DFT results

When rhodochrosite (MnCO3) (space group R-3c) is calculated with vdW-DF3-opt2, the elastic constant C33 is 121 GPa, the elastic constant C44 is 41.5 GPa and the elastic constant C66 is 60.2 GPa. As measured, it has a C33 of 133 GPa (Brillouin scattering), a C44 of 44.5 GPa (Brillouin scattering) and a C66 of 66 GPa (Brillouin scattering).
We ran r2SCAN+rVV10 on otavite (CdCO₃) (space group R3̄c, #167) and found that its elastic constant C33 is 109 GPa, its elastic constant C44 is 38.3 GPa and its elastic constant C66 is 47.4 GPa.
We ran rVV10 on CrAs (space group Pnma) and found that its elastic constant C33 is 137 GPa, its elastic constant C44 is 46.2 GPa and its elastic constant C66 is 105 GPa.
When cubic perovskite TlMnCl3 (space group Pm-3m) is calculated with BLYP, the elastic constant C33 is 46.1 GPa, the elastic constant C44 is 14.6 GPa and the elastic constant C66 is 14.6 GPa.
When LuMnO3 (space group P63cm) is calculated with BLYP, the elastic constant C33 is 309 GPa, the elastic constant C44 is 93.5 GPa and the elastic constant C66 is 57.6 GPa.
We ran BLYP on Ni₃V₂O₈ (space group Cmce, #64) and found that its elastic constant C33 is 203 GPa, its elastic constant C44 is 59.4 GPa and its elastic constant C66 is 53.4 GPa.
When Pt (space group Fm3̄m, #225) is calculated with MS2, the elastic constant C33 is 361 GPa, the elastic constant C44 is 68.1 GPa and the elastic constant C66 is 68.1 GPa. Experimentally, Pt (Fm-3m) has a C44 of 76.5 GPa (fcc).
When antifluorite Be₂B (space group Fm3̄m, #225) is calculated with LAK, the elastic constant C33 is 269 GPa, the elastic constant C44 is 145 GPa and the elastic constant C66 is 145 GPa.
We ran GGA-PBEsol on Cr₂GaC (space group P6₃/mmc, #194) and found that its elastic constant C33 is 362 GPa, its elastic constant C44 is 144 GPa and its elastic constant C66 is 131 GPa.
When NH4Cl (space group P-43m) is calculated with r2SCAN0, the elastic constant C33 is 47.7 GPa, the elastic constant C44 is 12.9 GPa and the elastic constant C66 is 12.9 GPa.
We ran revPBE+D3 on scheelite CaWO₄ and found that its elastic constant C33 is 118 GPa, its elastic constant C44 is 31.1 GPa and its elastic constant C66 is 38.7 GPa. As measured, CaWO4 (I41/a) has a C33 of 128 GPa (single crystal, 293 K), a C44 of 33.7 GPa (scheelite, single crystal, 298 K) and a C66 of 47.7 GPa (4.2 K, ultrasound velocities).
When NASICON-type RbTi₂(PO₄)₃ is calculated with BEEF-vdW, the elastic constant C33 is 213 GPa, the elastic constant C44 is 76.1 GPa and the elastic constant C66 is 48.6 GPa.